Relaxed structures from a DFT study of Re on Te's site in TeO2 (P41212)

They can include metastable forms and reference structures, such as a clean host or a free molecule. Learned potentials proposed many of the starting structures, and made any amorphous part.

A periodic cell (O32ReTe15, charge +3), relaxed in r2SCAN with forces of up to 0.54 eV/Å left:
48
Lattice="-9.6885 0 0 0 -9.6885 0 -4.8443 -4.8443 7.7035" pbc="T T T"
Te -9.526 -4.732 0.016
Te -4.659 -4.657 0.004
O -3.152 -1.16 0.446
O -3.089 -6.012 0.489
O -8.591 -1.288 0.527
O -7.87 -5.967 0.567
O -8.998 -8.418 1.26
O -4.188 -8.416 1.413
O -4.106 -3.57 1.447
O -9.026 -3.663 1.512
Te -2.593 -7.107 1.937
Te -2.569 -2.259 1.871
Te -7.198 -6.935 2.029
Te -7.517 -2.357 1.98
O -10.817 -10.214 2.239
O -6.223 -10.427 2.45
O -11.01 -5.533 2.464
O -6.024 -5.447 2.514
O -3.614 -11.37 3.327
O -8.5 -6.593 3.329
O -8.554 -11.482 3.42
O -3.735 -6.602 3.382
Te -9.821 -9.687 3.755
Te -5.046 -9.891 3.852
Te -9.853 -5.01 3.853
Te -4.845 -4.974 3.945
O -11.446 -8.577 4.329
O -6.64 -3.701 4.271
O -6.517 -8.444 4.385
O -11.414 -3.63 4.369
O -10.269 -10.854 5.206
O -10.389 -6.155 5.247
O -5.589 -11.061 5.258
O -5.353 -5.941 5.496
Te -7.208 -12.354 5.713
Te -11.759 -12.027 5.68
Te -11.955 -7.439 5.773
Te -7.105 -7.414 5.846
O -8.497 -4.187 6.196
O -13.259 -9.039 6.297
O -8.413 -8.942 6.267
O -13.228 -4.146 6.409
O -6.117 -13.411 7.145
O -10.798 -12.709 7.141
O -10.856 -7.931 7.219
O -6.001 -8 7.263
Te -9.571 -14.369 7.692
Re -14.295 -14.304 7.673

A periodic cell (O32ReTe15, charge +1, atomic moments summing to 1.8 μB), relaxed in r2SCAN with forces of up to 0.45 eV/Å left:
48
Lattice="-9.6885 0 0 0 -9.6885 0 -4.8443 -4.8443 7.7035" pbc="T T T"
Re -9.487 -9.366 0.291
O -3.155 -1.116 0.42
O -3.087 -5.996 0.508
O -7.892 -5.859 0.562
O -8.132 -1.048 0.568
O -4.22 -8.384 1.386
O -9.088 -3.492 1.399
O -4.079 -3.531 1.378
O -9.023 -8.231 1.583
Te -2.549 -2.236 1.797
Te -2.59 -7.126 1.935
Te -7.477 -2.275 1.911
Te -7.239 -6.891 1.992
O -10.648 -10.198 2.112
O -6.117 -10.407 2.411
O -10.924 -5.573 2.433
O -5.972 -5.395 2.434
O -3.547 -11.311 3.264
O -8.482 -11.459 3.41
O -3.691 -6.59 3.365
O -8.361 -6.393 3.409
Te -5.011 -9.859 3.845
Te -9.797 -9.811 3.81
Te -9.882 -4.954 3.872
Te -4.914 -4.976 3.972
O -11.45 -8.569 4.31
O -6.616 -8.558 4.351
O -11.606 -3.843 4.421
O -6.604 -3.777 4.388
O -10.472 -11.034 5.058
O -5.473 -11.062 5.229
O -10.309 -6.181 5.233
O -5.488 -6.16 5.307
Te -12.05 -12.264 5.739
Te -11.952 -7.419 5.729
Te -7.142 -7.409 5.746
Te -7.109 -12.38 5.831
O -8.466 -9.019 6.237
O -8.561 -4.112 6.206
O -13.316 -8.96 6.256
O -13.46 -4.081 6.383
O -10.923 -12.763 7.168
O -10.882 -7.96 7.187
O -6.086 -7.989 7.209
O -6.213 -13.327 7.325
Te -9.619 -14.352 7.683
Te -14.4 -9.506 7.692
Te -9.522 -9.527 7.699

A periodic cell (O32ReTe15, charge -1), relaxed in r2SCAN with forces of up to 0.32 eV/Å left:
48
Lattice="-9.6885 0 0 0 -9.6885 0 -4.8443 -4.8443 7.7035" pbc="T T T"
Te -4.605 -4.731 0.031
O -1.29 -8.569 0.139
Re -9.478 -9.404 0.427
O -3.102 -1.162 0.415
O -8.141 -6.145 0.546
O -3.028 -6.019 0.533
O -8.142 -1.143 0.536
O -4.192 -8.394 1.333
O -9.031 -3.637 1.408
O -4.051 -3.574 1.415
Te -2.466 -2.193 1.832
Te -7.441 -2.336 1.902
O -8.912 -8.496 2.009
Te -2.588 -7.156 1.979
Te -7.401 -7.076 2.017
O -10.687 -10.276 2.214
O -6.02 -5.434 2.272
O -6.115 -10.378 2.382
O -10.902 -5.601 2.451
O -3.544 -11.268 3.237
O -8.548 -11.476 3.29
O -3.748 -6.538 3.334
O -8.34 -6.332 3.47
Te -4.981 -9.769 3.752
Te -5.045 -4.889 3.802
Te -9.758 -9.906 3.889
Te -9.905 -4.929 3.903
O -6.703 -3.572 3.984
O -11.449 -8.566 4.345
O -6.619 -8.509 4.342
O -11.704 -3.936 4.448
O -10.556 -11.154 5.029
O -5.389 -10.932 5.156
O -5.673 -6.019 5.166
O -10.319 -6.176 5.257
Te -6.998 -12.294 5.66
Te -7.147 -7.36 5.75
Te -12.186 -12.379 5.795
Te -11.945 -7.452 5.772
O -8.51 -4.155 6.164
O -13.232 -9.039 6.31
O -8.362 -9.02 6.323
O -13.546 -4.098 6.43
O -5.961 -7.909 7.133
O -10.98 -12.868 7.171
O -10.832 -7.98 7.192
Te -9.565 -14.369 7.616
Te -14.429 -9.551 7.663

A periodic cell (O32ReTe15, charge -1, atomic moments summing to 1.9 μB), relaxed in r2SCAN with forces of up to 0.33 eV/Å left:
48
Lattice="-9.6885 0 0 0 -9.6885 0 -4.8443 -4.8443 7.7035" pbc="T T T"
Te -4.632 -4.742 0.012
O -1.442 -8.52 0.095
Re -9.585 -9.422 0.4
O -3.112 -1.183 0.415
O -8.083 -6.121 0.518
O -3.057 -5.996 0.544
O -8.102 -1.171 0.534
O -4.2 -8.394 1.329
O -9.009 -3.646 1.427
O -4.085 -3.569 1.401
Te -2.524 -2.262 1.821
O -8.797 -8.503 1.873
Te -7.421 -2.292 1.877
Te -2.599 -7.168 1.963
Te -7.346 -7.067 1.987
O -10.686 -10.301 2.176
O -6.025 -5.394 2.296
O -6.094 -10.355 2.401
O -10.906 -5.591 2.447
O -3.55 -11.3 3.244
O -8.53 -11.481 3.313
O -3.768 -6.546 3.325
O -8.348 -6.379 3.431
Te -9.748 -9.926 3.835
Te -4.961 -9.758 3.773
Te -5.041 -4.891 3.837
Te -9.874 -4.957 3.888
O -6.687 -3.614 4.076
O -11.45 -8.588 4.347
O -6.59 -8.511 4.36
O -11.691 -3.944 4.487
O -10.522 -11.137 5.036
O -5.383 -10.927 5.171
O -10.292 -6.199 5.244
O -5.645 -6.021 5.222
Te -6.969 -12.292 5.726
Te -12.156 -12.344 5.786
Te -11.94 -7.455 5.76
Te -7.141 -7.368 5.759
O -8.512 -4.146 6.165
O -13.25 -9.015 6.305
O -8.389 -9.031 6.299
O -13.645 -13.655 6.479
O -10.981 -12.857 7.176
O -10.835 -7.986 7.189
O -5.993 -7.912 7.173
Te -9.565 -14.37 7.613
Te -14.405 -9.553 7.687

A periodic cell (O32ReTe15, charge -3), relaxed in r2SCAN with forces of up to 0.21 eV/Å left:
48
Lattice="-9.6885 0 0 0 -9.6885 0 -4.8443 -4.8443 7.7035" pbc="T T T"
Te -4.683 -4.713 0.043
Te -9.535 -4.711 0.064
O -1.045 -8.44 0.411
O -2.977 -1.143 0.406
Re -9.392 -9.632 0.495
O -7.965 -6.089 0.566
O -3.014 -5.97 0.55
O -4.041 -3.485 1.331
O -4.035 -8.408 1.386
O -8.985 -3.542 1.398
Te -7.541 -1.779 1.694
Te -2.457 -2.22 1.838
O -8.648 -8.451 1.987
Te -7.291 -7.082 2.045
Te -2.478 -7.096 1.988
O -10.642 -10.338 2.281
O -6.023 -10.105 2.31
O -5.92 -5.289 2.279
O -10.782 -5.487 2.46
O -3.569 -11.232 3.184
O -3.631 -6.452 3.333
O -8.375 -11.295 3.459
O -8.256 -6.304 3.486
Te -4.936 -9.688 3.788
Te -9.689 -9.88 3.925
Te -9.773 -4.896 3.944
Te -5.065 -4.843 3.882
O -6.68 -3.689 4.192
O -11.563 -8.56 4.351
O -6.685 -8.618 4.383
O -11.581 -3.86 4.512
O -5.638 -6.224 5.028
O -5.366 -10.972 5.073
O -10.465 -11.046 5.157
O -10.269 -6.172 5.24
Te -6.924 -12.241 5.769
Te -12.01 -7.44 5.758
Te -7.175 -7.429 5.764
Te -12.111 -12.38 5.906
O -8.565 -8.988 6.234
O -8.429 -4.15 6.231
O -13.347 -8.961 6.283
O -13.371 -13.71 6.569
O -6.24 -8.277 7.172
O -10.912 -8.035 7.178
O -10.827 -12.814 7.256
O -14.373 -6.356 7.466
Te -9.475 -14.356 7.678

A periodic cell (O32ReTe15, charge -2, atomic moments summing to 0.9 μB), relaxed in r2SCAN with forces of up to 0.47 eV/Å left:
48
Lattice="-9.6885 0 0 0 -9.6885 0 -4.8443 -4.8443 7.7035" pbc="T T T"
Te -9.514 -4.686 0.053
Te -4.704 -4.669 0.064
O -1.234 -8.561 0.197
Re -9.456 -9.567 0.431
O -3.029 -1.137 0.408
O -3.066 -5.949 0.542
O -7.913 -6.019 0.562
O -4.06 -8.38 1.423
O -8.991 -3.513 1.408
O -4.038 -3.474 1.372
O -8.63 -8.432 1.808
Te -2.458 -2.216 1.822
Te -7.454 -1.976 1.802
Te -2.498 -7.067 1.962
Te -7.254 -7.038 2.02
O -10.606 -10.285 2.236
O -6.001 -10.164 2.331
O -5.908 -5.287 2.317
O -10.811 -5.466 2.456
O -3.506 -11.208 3.207
O -3.593 -6.468 3.349
O -8.296 -6.359 3.447
O -8.418 -11.378 3.459
Te -4.929 -9.711 3.798
Te -9.684 -9.881 3.9
Te -9.785 -4.909 3.936
Te -5.023 -4.895 3.92
O -6.644 -3.768 4.338
O -6.719 -8.701 4.398
O -11.497 -8.548 4.358
O -11.561 -3.863 4.544
O -5.599 -6.34 4.972
O -5.309 -11.016 5.084
O -10.448 -11.032 5.15
O -10.254 -6.176 5.247
Te -7.173 -7.466 5.744
Te -6.895 -12.224 5.808
Te -11.983 -7.406 5.751
Te -12.08 -12.332 5.892
O -8.606 -8.968 6.238
O -13.321 -8.943 6.283
O -8.444 -4.057 6.27
O -13.414 -13.658 6.569
O -6.247 -8.288 7.173
O -10.929 -7.944 7.225
O -10.861 -12.772 7.286
O -4.74 -6.321 7.465
Te -9.48 -14.328 7.702

A periodic cell (O32ReTe15, atomic moments summing to 1 μB), relaxed in r2SCAN with forces of up to 0.28 eV/Å left:
48
Lattice="-9.6885 0 0 0 -9.6885 0 -4.8443 -4.8443 7.7035" pbc="T T T"
O -3.181 -1.196 0.42
Re -9.504 -9.4 0.467
O -3.042 -5.989 0.51
O -7.961 -5.938 0.511
O -8.126 -1.094 0.541
O -4.169 -8.388 1.357
O -4.091 -3.583 1.411
O -9.056 -3.548 1.411
O -9.021 -8.239 1.775
Te -2.572 -2.271 1.817
Te -7.444 -2.303 1.914
Te -2.574 -7.114 1.955
Te -7.302 -6.915 1.984
O -10.627 -10.287 2.197
O -5.955 -5.407 2.311
O -6.127 -10.359 2.377
O -10.928 -5.537 2.462
O -3.575 -11.303 3.253
O -3.71 -6.554 3.344
O -8.492 -11.461 3.358
O -8.312 -6.261 3.421
Te -4.997 -9.772 3.767
Te -9.76 -9.873 3.869
Te -9.893 -4.902 3.908
Te -4.983 -4.891 3.874
O -6.634 -3.62 4.089
O -11.446 -8.578 4.318
O -6.607 -8.486 4.341
O -11.682 -3.915 4.551
O -10.48 -11.083 5.088
O -5.423 -10.927 5.176
O -10.268 -6.204 5.22
O -5.583 -6.037 5.228
Te -6.986 -12.309 5.718
Te -11.919 -7.427 5.734
Te -7.142 -7.348 5.747
Te -12.129 -12.286 5.83
O -8.53 -4.129 6.161
O -8.395 -8.999 6.279
O -13.292 -8.946 6.258
O -13.571 -13.6 6.55
O -10.945 -12.765 7.222
O -10.846 -7.983 7.179
O -6.016 -7.894 7.182
Te -9.572 -14.335 7.633
O -6.258 -13.699 7.69
Te -9.482 -9.567 7.688
Te -14.405 -9.489 7.667

A periodic cell (O32ReTe15, atomic moments summing to 2.8 μB), relaxed in r2SCAN with forces of up to 0.32 eV/Å left:
48
Lattice="-9.6885 0 0 0 -9.6885 0 -4.8443 -4.8443 7.7035" pbc="T T T"
Te -9.545 -4.687 0.019
Te -4.691 -4.673 0.021
Re -9.526 -9.433 0.195
O -3.123 -1.106 0.427
O -7.948 -5.947 0.544
O -8.068 -1.105 0.548
O -3.11 -5.958 0.55
O -4.206 -8.375 1.392
O -9.029 -3.543 1.425
O -4.113 -3.495 1.386
O -8.994 -8.307 1.615
Te -2.526 -2.227 1.812
Te -2.585 -7.117 1.947
Te -7.432 -2.246 1.903
Te -7.36 -7.043 1.972
O -10.691 -10.233 2.09
O -6.082 -10.364 2.442
O -10.91 -5.556 2.434
O -6.04 -5.448 2.463
O -3.53 -11.291 3.272
O -8.49 -11.428 3.375
O -3.691 -6.579 3.375
O -8.415 -6.467 3.419
Te -9.79 -9.826 3.766
Te -4.975 -9.832 3.871
Te -9.86 -4.962 3.877
Te -4.969 -4.967 3.944
O -11.462 -8.55 4.314
O -6.596 -8.561 4.404
O -11.579 -3.834 4.395
O -6.615 -3.747 4.422
O -10.477 -11.031 5.025
O -5.43 -11.046 5.242
O -10.322 -6.156 5.258
O -5.499 -6.124 5.345
Te -12.068 -12.294 5.737
Te -11.969 -7.414 5.735
Te -7.104 -12.303 5.847
Te -7.136 -7.397 5.782
O -8.526 -4.098 6.248
O -13.312 -8.965 6.284
O -8.459 -9.005 6.277
O -13.435 -4.093 6.323
O -10.923 -12.783 7.162
O -10.887 -7.954 7.187
O -6.077 -7.955 7.249
O -6.144 -12.963 7.341
Te -9.604 -14.347 7.693

A periodic cell (O32ReTe15, charge +2, atomic moments summing to 0.9 μB), relaxed in r2SCAN with forces of up to 0.48 eV/Å left:
48
Lattice="-9.6885 0 0 0 -9.6885 0 -4.8443 -4.8443 7.7035" pbc="T T T"
Re -9.478 -9.382 0.304
O -3.181 -1.119 0.419
O -3.095 -5.984 0.502
O -7.861 -5.839 0.538
O -8.301 -1.112 0.619
O -4.218 -8.388 1.396
O -9.082 -3.513 1.42
O -4.096 -3.535 1.385
O -9.057 -8.157 1.503
Te -2.591 -2.265 1.784
Te -2.595 -7.111 1.928
Te -7.209 -6.861 1.972
Te -7.485 -2.322 1.969
O -10.6 -10.148 2.063
O -6.146 -10.437 2.408
O -10.94 -5.564 2.439
O -5.966 -5.369 2.427
O -3.544 -11.32 3.272
O -8.505 -11.463 3.427
O -3.704 -6.588 3.361
O -8.356 -6.406 3.383
Te -9.788 -9.759 3.785
Te -5.037 -9.883 3.854
Te -9.866 -4.975 3.868
Te -4.897 -4.99 3.969
O -11.447 -8.588 4.294
O -6.622 -8.573 4.35
O -6.61 -3.783 4.401
O -11.577 -3.835 4.455
O -10.435 -10.996 5.056
O -5.491 -11.091 5.238
O -10.298 -6.217 5.217
O -5.472 -6.166 5.308
Te -11.938 -12.173 5.7
Te -11.944 -7.425 5.723
Te -7.137 -7.416 5.744
Te -7.124 -12.4 5.842
O -13.322 -8.956 6.242
O -8.487 -9.013 6.219
O -8.549 -4.14 6.209
O -13.448 -13.779 6.507
O -10.866 -12.7 7.152
O -10.896 -7.955 7.198
O -6.095 -7.994 7.22
O -6.184 -13.34 7.315
Te -9.617 -14.349 7.692
Te -14.394 -9.508 7.689
Te -9.53 -9.528 7.687

A periodic cell (O32ReTe15, charge +3), relaxed in r2SCAN with forces of up to 0.23 eV/Å left:
48
Lattice="-9.6885 0 0 0 -9.6885 0 -4.8443 -4.8443 7.7035" pbc="T T T"
Te -4.91 -4.754 0.144
Te -9.552 -4.617 0.093
Re -9.58 -9.334 0.31
O -3.279 -1.167 0.285
O -3.234 -5.873 0.513
O -7.889 -5.817 0.618
O -8.011 -0.964 0.755
O -0.856 -0.82 1.21
O -4.199 -8.361 1.354
O -4.21 -3.515 1.374
O -9.044 -8.21 1.54
O -9.097 -3.391 1.451
Te -2.604 -2.291 1.626
Te -2.627 -7.069 1.858
Te -7.236 -6.933 1.979
Te -7.376 -2.242 1.97
O -5.972 -10.42 2.342
O -10.902 -5.566 2.4
O -5.879 -5.456 2.4
O -3.349 -11.14 3.157
O -3.614 -6.606 3.39
O -8.307 -6.443 3.438
O -8.162 -11.539 3.772
Te -4.929 -9.886 3.81
Te -9.885 -4.995 3.889
Te -4.876 -5.02 3.981
Te -9.698 -9.67 4.39
O -6.711 -8.714 4.376
O -6.612 -3.989 4.457
O -11.593 -3.89 4.473
O -11.37 -8.682 4.594
O -5.423 -11.249 5.034
O -10.411 -11.168 5.248
O -10.319 -6.266 5.214
O -5.44 -6.344 5.217
Te -7.202 -12.269 5.524
Te -7.078 -7.369 5.643
Te -12.028 -12.268 5.727
Te -12.003 -7.366 5.864
O -8.845 -9.169 6.056
O -8.653 -3.998 6.159
O -13.359 -8.896 6.324
O -13.496 -4.45 6.477
O -6.264 -8.096 7.192
O -6.096 -13.229 7.335
O -11.09 -12.758 7.265
O -10.967 -7.883 7.351
Te -9.642 -14.326 7.649

A periodic cell (O32ReTe15, charge +3), relaxed in HSE06 with forces of up to 0.15 eV/Å left:
48
Lattice="-9.6885 0 0 0 -9.6885 0 -4.8443 -4.8443 7.7035" pbc="T T T"
Te -9.506 -4.722 0.014
Te -4.646 -4.644 0.004
O -3.1 -6.001 0.496
O -8.645 -1.272 0.529
O -3.168 -1.155 0.451
O -7.868 -5.965 0.567
O -9.009 -8.428 1.23
O -4.167 -8.409 1.402
O -4.099 -3.566 1.44
O -9.015 -3.664 1.51
Te -2.607 -7.087 1.935
Te -2.593 -2.245 1.87
Te -7.208 -6.917 2.029
Te -7.55 -2.333 1.977
O -10.827 -10.214 2.253
O -6.225 -10.432 2.452
O -11.01 -5.54 2.468
O -6.021 -5.46 2.519
O -3.625 -11.367 3.319
O -8.502 -6.581 3.321
O -8.562 -11.469 3.411
O -3.73 -6.588 3.377
Te -9.846 -9.69 3.754
Te -5.062 -9.907 3.852
Te -9.864 -5.02 3.853
Te -4.849 -4.996 3.949
O -11.434 -8.572 4.336
O -6.63 -3.707 4.275
O -6.513 -8.452 4.395
O -11.398 -3.628 4.377
O -10.278 -10.849 5.206
O -10.398 -6.154 5.242
O -5.594 -11.063 5.255
O -5.348 -5.945 5.489
Te -7.185 -12.384 5.712
Te -11.739 -12.036 5.682
Te -11.935 -7.451 5.776
Te -7.091 -7.44 5.852
O -8.497 -4.177 6.198
O -13.249 -9.02 6.309
O -8.408 -8.933 6.274
O -13.231 -4.156 6.431
O -6.102 -13.46 7.135
O -10.793 -12.708 7.143
O -10.845 -7.941 7.212
O -5.994 -8.019 7.261
Te -9.557 -14.351 7.693
Re -14.281 -14.291 7.665

A periodic cell (O32ReTe15, charge +2, net moment 1 μB), relaxed in HSE06 with forces of up to 0.16 eV/Å left:
48
Lattice="-9.6885 0 0 0 -9.6885 0 -4.8443 -4.8443 7.7035" pbc="T T T"
Re -9.512 -9.332 0.36
O -3.218 -1.116 0.448
O -3.106 -5.949 0.524
O -7.786 -5.759 0.552
O -8.211 -1.004 0.674
O -9.071 -8.039 1.338
O -4.231 -8.345 1.357
O -9.093 -3.474 1.411
O -4.131 -3.539 1.389
Te -2.664 -2.294 1.782
Te -2.611 -7.088 1.927
Te -7.154 -6.782 1.972
Te -7.517 -2.252 1.965
O -10.555 -10.128 2.056
O -6.131 -10.444 2.447
O -10.91 -5.594 2.426
O -5.908 -5.367 2.447
O -3.541 -11.35 3.293
O -3.674 -6.569 3.377
O -8.329 -6.389 3.362
O -8.513 -11.461 3.466
Te -9.78 -9.785 3.789
Te -5.059 -9.894 3.895
Te -9.857 -4.991 3.851
Te -4.893 -5.001 4.033
O -11.41 -8.601 4.281
O -6.627 -8.607 4.359
O -11.559 -3.836 4.414
O -6.581 -3.811 4.415
O -10.487 -10.996 5.059
O -10.295 -6.218 5.193
O -5.497 -11.085 5.273
O -5.502 -6.224 5.28
Te -11.942 -12.206 5.662
Te -7.135 -7.459 5.748
Te -11.905 -7.45 5.705
Te -7.112 -12.457 5.857
O -8.475 -9.037 6.228
O -13.305 -8.933 6.247
O -8.587 -4.138 6.194
O -13.575 -4.227 6.499
O -10.924 -12.745 7.128
O -10.855 -7.973 7.165
O -6.086 -8.018 7.207
O -6.255 -13.417 7.331
Te -9.627 -14.332 7.694
Te -14.355 -9.48 7.696
Te -9.531 -9.531 7.679

A periodic cell (O32ReTe15, charge +1, net moment 2 μB), relaxed in HSE06 with forces of up to 0.25 eV/Å left:
48
Lattice="-9.6885 0 0 0 -9.6885 0 -4.8443 -4.8443 7.7035" pbc="T T T"
Re -9.473 -9.343 0.297
O -3.161 -1.109 0.419
O -3.098 -5.985 0.514
O -7.898 -5.86 0.566
O -8.162 -1.034 0.571
O -4.202 -8.374 1.377
O -9.076 -3.489 1.398
O -4.078 -3.528 1.371
O -9.033 -8.238 1.566
Te -2.578 -2.232 1.787
Te -2.601 -7.103 1.933
Te -7.497 -2.245 1.904
Te -7.254 -6.871 1.997
O -10.653 -10.19 2.107
O -6.113 -10.414 2.417
O -10.92 -5.581 2.438
O -5.971 -5.409 2.443
O -3.554 -11.314 3.253
O -8.49 -11.44 3.397
O -3.688 -6.575 3.36
O -8.365 -6.382 3.406
Te -9.825 -9.824 3.8
Te -5.023 -9.879 3.854
Te -9.896 -4.963 3.878
Te -4.922 -4.998 3.981
O -11.445 -8.568 4.309
O -6.607 -8.574 4.36
O -11.602 -3.852 4.427
O -6.587 -3.785 4.406
O -10.5 -11.04 5.04
O -5.472 -11.07 5.232
O -10.319 -6.182 5.233
O -5.496 -6.175 5.298
Te -12.048 -12.293 5.745
Te -11.936 -7.436 5.726
Te -7.129 -7.435 5.746
Te -7.089 -12.403 5.835
O -8.462 -9.015 6.244
O -8.555 -4.099 6.217
O -13.311 -8.947 6.267
O -13.446 -4.09 6.416
O -10.922 -12.774 7.167
O -10.874 -7.973 7.178
O -6.082 -8 7.205
O -6.164 -13.293 7.289
Te -9.606 -14.333 7.69
Te -14.383 -9.49 7.696
Te -9.514 -9.516 7.694

A periodic cell (O32ReTe15, net moment 3 μB), relaxed in HSE06 with forces of up to 0.16 eV/Å left:
48
Lattice="-9.6885 0 0 0 -9.6885 0 -4.8443 -4.8443 7.7035" pbc="T T T"
Te -9.528 -4.673 0.02
Te -4.68 -4.661 0.018
Re -9.499 -9.407 0.203
O -3.13 -1.106 0.427
O -7.955 -5.939 0.549
O -3.121 -5.959 0.55
O -8.08 -1.086 0.557
O -4.193 -8.373 1.386
O -9.02 -3.537 1.42
O -4.106 -3.498 1.382
O -8.987 -8.296 1.601
Te -2.552 -2.22 1.805
Te -2.596 -7.101 1.945
Te -7.454 -2.228 1.9
Te -7.391 -7.034 1.971
O -10.695 -10.231 2.088
O -6.084 -10.38 2.446
O -10.912 -5.564 2.438
O -6.04 -5.462 2.476
O -3.539 -11.29 3.261
O -8.497 -11.412 3.364
O -3.686 -6.571 3.371
O -8.424 -6.455 3.416
Te -9.815 -9.835 3.758
Te -4.992 -9.847 3.872
Te -9.875 -4.974 3.88
Te -4.981 -4.99 3.949
O -11.455 -8.545 4.314
O -6.585 -8.566 4.405
O -11.573 -3.834 4.393
O -6.595 -3.748 4.437
O -10.498 -11.028 5.01
O -5.444 -11.042 5.241
O -10.338 -6.152 5.26
O -5.508 -6.128 5.349
Te -12.067 -12.324 5.741
Te -11.953 -7.43 5.736
Te -7.122 -7.419 5.78
Te -7.081 -12.324 5.855
O -13.309 -8.958 6.289
O -8.455 -9.003 6.28
O -13.417 -4.094 6.349
O -8.515 -4.089 6.258
O -10.919 -12.796 7.155
O -10.882 -7.968 7.182
O -6.072 -7.966 7.238
O -6.11 -12.964 7.334
Te -9.591 -14.329 7.694

A periodic cell (O32ReTe15, charge -1), relaxed in HSE06 with forces of up to 0.24 eV/Å left:
48
Lattice="-9.6885 0 0 0 -9.6885 0 -4.8443 -4.8443 7.7035" pbc="T T T"
Te -4.597 -4.707 0.031
O -1.251 -8.653 0.177
Re -9.443 -9.413 0.425
O -3.107 -1.157 0.416
O -8.157 -6.158 0.547
O -3.053 -6.002 0.54
O -8.149 -1.173 0.551
O -4.185 -8.388 1.332
O -9.003 -3.657 1.387
O -4.041 -3.557 1.408
Te -2.493 -2.182 1.83
Te -7.45 -2.345 1.896
O -8.85 -8.518 1.969
Te -7.409 -7.063 2.017
Te -2.619 -7.123 1.987
O -10.678 -10.282 2.225
O -6.025 -5.408 2.282
O -6.131 -10.393 2.394
O -10.912 -5.601 2.458
O -3.557 -11.258 3.224
O -8.578 -11.503 3.254
O -3.751 -6.518 3.335
O -8.364 -6.337 3.451
Te -5.004 -9.769 3.745
Te -5.089 -4.867 3.812
Te -9.763 -9.944 3.884
Te -9.924 -4.945 3.905
O -6.694 -3.564 4.011
O -11.42 -8.563 4.34
O -6.606 -8.498 4.338
O -11.696 -3.931 4.458
O -10.567 -11.15 5.032
O -5.409 -10.916 5.147
O -5.694 -6.006 5.161
O -10.334 -6.176 5.256
Te -7.018 -12.255 5.662
Te -7.127 -7.37 5.749
Te -12.17 -12.399 5.808
Te -11.931 -7.469 5.759
O -8.529 -4.128 6.169
O -13.222 -9.046 6.303
O -8.361 -8.999 6.331
O -13.488 -4.114 6.481
O -5.945 -7.917 7.114
O -10.97 -12.864 7.178
O -10.832 -7.989 7.18
Te -9.557 -14.344 7.617
Te -14.413 -9.549 7.647

A periodic cell (O32ReTe15, charge -2, net moment 1 μB), relaxed in HSE06:
48
Lattice="-9.6885 0 0 0 -9.6885 0 -4.8443 -4.8443 7.7035" pbc="T T T"
Te -9.489 -4.688 0.015
Te -4.698 -4.655 0.069
O -1.155 -8.572 0.325
O -3.018 -1.122 0.399
Re -9.448 -9.571 0.476
O -7.935 -6.06 0.548
O -3.103 -5.923 0.576
O -4.064 -8.378 1.419
O -8.963 -3.547 1.367
O -4.041 -3.449 1.362
O -8.538 -8.507 1.815
Te -2.492 -2.209 1.808
Te -7.428 -2.015 1.769
Te -7.268 -7.035 2.016
Te -2.545 -7.03 2.002
O -10.565 -10.3 2.221
O -6.003 -10.215 2.337
O -5.934 -5.268 2.339
O -10.839 -5.465 2.47
O -3.496 -11.193 3.198
O -8.447 -11.432 3.376
O -3.63 -6.461 3.378
O -8.331 -6.355 3.412
Te -4.944 -9.718 3.787
Te -9.647 -9.951 3.884
Te -9.808 -4.915 3.933
Te -5.109 -4.848 3.946
O -11.45 -8.515 4.337
O -6.67 -3.717 4.329
O -6.692 -8.67 4.368
O -11.581 -3.894 4.573
O -5.669 -6.269 5.023
O -10.481 -11.068 5.085
O -5.33 -10.992 5.084
O -10.256 -6.164 5.251
Te -7.167 -7.477 5.739
Te -11.948 -7.423 5.73
Te -6.956 -12.155 5.798
Te -12.083 -12.372 5.912
O -13.286 -8.952 6.268
O -8.58 -8.997 6.259
O -8.448 -4.032 6.272
O -13.351 -13.699 6.667
O -6.203 -8.284 7.129
O -10.902 -7.948 7.207
O -10.845 -12.768 7.277
O -4.758 -6.271 7.486
Te -9.466 -14.299 7.692

A periodic cell (O32ReTe15, charge -3), relaxed in HSE06 with forces of up to 0.22 eV/Å left:
48
Lattice="-9.6885 0 0 0 -9.6885 0 -4.8443 -4.8443 7.7035" pbc="T T T"
Te -9.511 -4.709 0.048
Te -4.682 -4.671 0.054
O -2.968 -1.116 0.4
Re -9.383 -9.64 0.527
O -0.933 -8.393 0.477
O -7.993 -6.111 0.572
O -3.074 -5.944 0.571
O -4.034 -3.446 1.32
O -4.05 -8.406 1.383
O -8.981 -3.558 1.382
Te -7.511 -1.836 1.722
Te -2.463 -2.191 1.821
O -8.532 -8.517 1.998
Te -2.529 -7.057 2.003
Te -7.304 -7.074 2.051
O -10.619 -10.341 2.25
O -6.026 -10.16 2.334
O -5.905 -5.249 2.282
O -10.812 -5.495 2.458
O -3.546 -11.206 3.173
O -8.415 -11.352 3.405
O -3.65 -6.448 3.355
O -8.292 -6.301 3.462
Te -4.948 -9.72 3.797
Te -9.687 -9.918 3.907
Te -9.812 -4.913 3.933
Te -5.112 -4.82 3.895
O -6.698 -3.679 4.204
O -11.523 -8.529 4.338
O -6.661 -8.622 4.38
O -11.59 -3.876 4.517
O -5.697 -6.2 5.021
O -10.477 -11.058 5.1
O -5.361 -10.99 5.078
O -10.291 -6.163 5.238
Te -11.998 -7.44 5.745
Te -6.953 -12.243 5.778
Te -7.161 -7.447 5.756
Te -12.132 -12.439 5.927
O -8.564 -8.986 6.247
O -8.447 -4.127 6.236
O -13.307 -8.974 6.287
O -13.338 -13.744 6.587
O -6.207 -8.27 7.14
O -10.908 -7.98 7.176
O -10.824 -12.83 7.254
O -14.368 -6.321 7.464
Te -9.475 -14.336 7.677
